- AlAsBiGa in R3m, No. 160, -0.5% biaxial strain in the (11-20) plane: PET-OMAD-S (machine-learned potential) volume per atom 27.1 Å^3/atom
- Co3Si8V in Cmmm, No. 65: PET-OMat-S (machine-learned potential) (remark: doubtful: it relaxed to a cell whose proportions differ from the given one's by over 8%) volume per atom 13.6 Å^3/atom
- tetragonal HfO2: SevenNet-l3i5 (machine-learned potential) volume per atom 11.3 Å^3/atom [lab value: HfO2 (P21/c): volume 11.53 Å³/atom (diffraction)]
- N7Sc5Y2 in R-3m, No. 166: DFT-LDA volume per atom 11.8 Å^3/atom
- CrW4 in R-3m, No. 166, -2% biaxial strain in the (11-20) plane: DFT (PBEsol) volume per atom 14.6 Å^3/atom
- Co3Fe in Pm-3m, No. 221: r2SCAN meta-GGA volume per atom 11.1 Å^3/atom
- CoGeNiSi in P2_1, No. 4: PET-OMat-S (machine-learned potential) volume per atom 12.0 Å^3/atom
- Cu2NiSnS4 in I-4: SevenNet-l3i5 (machine-learned potential) volume per atom 19.4 Å^3/atom
- ordered In0.5Ga0.25Al0.25N in P3m1, No. 156, P3m1 order with 10% unlike pairs: DFT (PBEsol) volume per atom 13.2 Å^3/atom
- PbSiSb2 in P3m1: DFT (PBEsol) volume per atom 31.8 Å^3/atom
- ordered Hf0.5Zr0.5N in P4/mmm, No. 123: LAK volume per atom 12.1 Å^3/atom
- TiGeSi4N8 in I-4: GFN1-xTB (tight binding) volume per atom 10.7 Å^3/atom
- Ag2AuSn in Pm, No. 6: DFT (PBEsol) volume per atom 18.3 Å^3/atom
- ScGe2SbTe5 in P3m1, -1% uniaxial strain along [11-20]: rev-vdW-DF2 volume per atom 29.0 Å^3/atom
- SSeSn in P-3m1, No. 164: rev-vdW-DF2 volume per atom 24.6 Å^3/atom
- brookite (O2Ti), -0.5% biaxial strain in the (001) plane: SevenNet-0 (machine-learned potential) volume per atom 11.0 Å^3/atom [lab value: unstrained O2Ti (Pbca): volume 10.72 Å³/atom (diffraction)]
- B2 AlRu: DFT-LDA volume per atom 12.9 Å^3/atom [lab value: volume 13.39 Å³/atom (diffraction)]
- ordered W0.75Mo0.25 in R-3m, No. 166: PET-MAD-S 1.6 (machine-learned potential) volume per atom 15.9 Å^3/atom
- NiSi6Ti2 in Immm, No. 71: SevenNet-l3i5 (machine-learned potential) (remark: doubtful: it relaxed to a cell whose proportions differ from the given one's by over 8%) volume per atom 15.6 Å^3/atom
- 2H-CSi in P6_3mc, No. 186, -1.5% uniaxial strain along [11-20]: GFN1-xTB (tight binding) volume per atom 11.2 Å^3/atom [lab value: unstrained CSi (P63mc): volume 10.34 Å³/atom (diffraction)]
- CdMgAsCl in R3m, at 1 GPa: PET-MAD-S 1.6 (machine-learned potential) volume per atom 27.4 Å^3/atom
- ordered Si0.25Ge0.75O2 in Pmmm, No. 47: SevenNet-l3i5 (machine-learned potential) volume per atom 9.3 Å^3/atom
- AlGaO3 in Imma, No. 74, at 9 GPa: DFT-LDA volume per atom 8.6 Å^3/atom
- CoMgO2 in R-3m, No. 166, at 8 GPa: SevenNet-l3i5 (machine-learned potential) volume per atom 9.2 Å^3/atom